rocksalt magnesia, +0.8% equibiaxial strain in (001); DFT-PBEsol (remark: without LO-TO splitting); maximum zone-center phonon frequency (no LO-TO splitting): 411 cm^-1 [experiment: unstrained MgO (rocksalt, Fm-3m): highest zone-centre phonon = 401 cm⁻¹ (powder, IR absorption)]
LiAsO2 (lithium metaarsenite) (R-3m); DFT (LDA) (remark: without LO-TO splitting); maximum zone-center phonon frequency (no LO-TO splitting): 474 cm^-1
AgCuSnBi (Pmm2); DFT-PBE (remark: without LO-TO splitting); maximum zone-center phonon frequency (no LO-TO splitting): 211 cm^-1
GeSi2 (I-4m2); MACE-MPA-0 (machine-learned potential) (remark: without LO-TO splitting); maximum zone-center phonon frequency (no LO-TO splitting): 393 cm^-1
body-centered tetragonal zinc(II) oxide, under an applied pressure of 4.5 GPa; DFT (LDA) (remark: without LO-TO splitting); maximum zone-center phonon frequency (no LO-TO splitting): 633 cm^-1 [experiment: ZnO (P63mc): highest zone-centre phonon = 552 cm⁻¹ (the silent B1 mode, at 10 K, by inelastic neutron scattering, on a single crystal)]
HfLi (P-6m2); DFT-PBE (remark: without LO-TO splitting); maximum zone-center phonon frequency (no LO-TO splitting): 321 cm^-1
WMoS4 (Pm), +2.25% equibiaxial strain in (001); PBE+D3(BJ) (remark: without LO-TO splitting); maximum zone-center phonon frequency (no LO-TO splitting): 440 cm^-1
GaAlSb2 (R3m), applied [1-100]–[11-20] shear of +3.38%; DFT-PBE (remark: without LO-TO splitting); maximum zone-center phonon frequency (no LO-TO splitting): 312 cm^-1
rocksalt caesium chloride; DFT-PBEsol (remark: without LO-TO splitting); maximum zone-center phonon frequency (no LO-TO splitting): 98 cm^-1 [experiment: CsCl (Pm-3m): highest zone-centre phonon = 101 cm⁻¹ (film, far-infrared transmission)]
SnSiGe2 (P3m1), +3% biaxial strain in the (0001) plane; rVV10 (remark: without LO-TO splitting); maximum zone-center phonon frequency (no LO-TO splitting): 318 cm^-1
rutile-type nickel difluoride; PET-OMat-S (machine-learned potential) (remark: without LO-TO splitting); maximum zone-center phonon frequency (no LO-TO splitting): 507 cm^-1
WSSe, two-dimensional crystal, both in-plane lattice constants changed by +0.8%; DFT-PBEsol (remark: without LO-TO splitting); maximum zone-center phonon frequency (no LO-TO splitting): 415 cm^-1
rhombohedral Sb (R-3m), +1.2% biaxial strain in the (0001) plane; DFT-PBEsol (remark: without LO-TO splitting); maximum zone-center phonon frequency (no LO-TO splitting): 133 cm^-1 [experiment: unstrained Sb (A7 (Sb-I), R-3m): highest zone-centre phonon = 149.8 cm⁻¹ (300 K, Raman spectroscopy)]
MoSSe, two-dimensional crystal; MACE-MPA-0 (machine-learned potential) (remark: without LO-TO splitting); maximum zone-center phonon frequency (no LO-TO splitting): 410 cm^-1
CsAu3SbCl (P3m1); PET-MAD-S 1.6+D3(BJ) (machine-learned potential) (remark: doubtful: it relaxed to a cell whose proportions differ from the given one's by over 8%; without LO-TO splitting); maximum zone-center phonon frequency (no LO-TO splitting): 228 cm^-1
spinel cadmium aluminum oxide; MACE-MPA-0 (machine-learned potential) (remark: without LO-TO splitting); maximum zone-center phonon frequency (no LO-TO splitting): 744 cm^-1
V2ReRu (Fm-3m), in the unit cell of Ta2ReRu; PET-OMat-S (machine-learned potential) (remark: without LO-TO splitting); maximum zone-center phonon frequency (no LO-TO splitting): 174 cm^-1
TiMoCN (R3m); PET-MAD-S 1.6 (machine-learned potential) (remark: without LO-TO splitting); maximum zone-center phonon frequency (no LO-TO splitting): 653 cm^-1
Fe2CoPtNi4 (Pmmm); PET-OMat-S (machine-learned potential) (remark: without LO-TO splitting); maximum zone-center phonon frequency (no LO-TO splitting): 262 cm^-1
MoGe3 (Pm-3n); PET-OMat-S (machine-learned potential) (remark: without LO-TO splitting); maximum zone-center phonon frequency (no LO-TO splitting): 289 cm^-1
GeSiO4 (Cmmm), +3% strain along the [010] axis, no transverse cell relaxation; DFT-PBEsol (remark: without LO-TO splitting); maximum zone-center phonon frequency (no LO-TO splitting): 840 cm^-1
SrSi2 (strontium disilicide) (P-3m1); WC (remark: without LO-TO splitting); maximum zone-center phonon frequency (no LO-TO splitting): 414 cm^-1
MnSeTe (P21/c); PET-OMat-S (machine-learned potential) (remark: without LO-TO splitting); maximum zone-center phonon frequency (no LO-TO splitting): 318 cm^-1
Al2Cu (P-3m1), +4.5% equibiaxial strain in (11-20); DFT-PBE (remark: without LO-TO splitting); maximum zone-center phonon frequency (no LO-TO splitting): 288 cm^-1
Mg3ZnO4 (Cmmm), -2% biaxial strain in the (001) plane; rigid-ion Morse (force field) (remark: without LO-TO splitting); maximum zone-center phonon frequency (no LO-TO splitting): 732 cm^-1
zincblende tantalum mononitride; DFT-PBE (remark: without LO-TO splitting); maximum zone-center phonon frequency (no LO-TO splitting): 367 cm^-1
Bi2SeTe2, two-dimensional crystal; DFT (LDA) (remark: without LO-TO splitting); maximum zone-center phonon frequency (no LO-TO splitting): 165 cm^-1
InGaGe (P63/mmc); PET-OMat-S (machine-learned potential) (remark: doubtful: it relaxed to a cell whose proportions differ from the given one's by over 8%; without LO-TO splitting); maximum zone-center phonon frequency (no LO-TO splitting): 244 cm^-1
CsAu3O2 (P-3m1); PBE+U (remark: without LO-TO splitting); maximum zone-center phonon frequency (no LO-TO splitting): 509 cm^-1
Hf2GeSiO8 (I-4); SevenNet-l3i5 (machine-learned potential) (remark: without LO-TO splitting); maximum zone-center phonon frequency (no LO-TO splitting): 813 cm^-1
GaY3N4 (P-43m); DFT-PBE (remark: without LO-TO splitting); maximum zone-center phonon frequency (no LO-TO splitting): 563 cm^-1
CoNiTe2 (P-3m1), +2% [0001] uniaxial strain; SevenNet-l3i5 (machine-learned potential) (remark: without LO-TO splitting); maximum zone-center phonon frequency (no LO-TO splitting): 177 cm^-1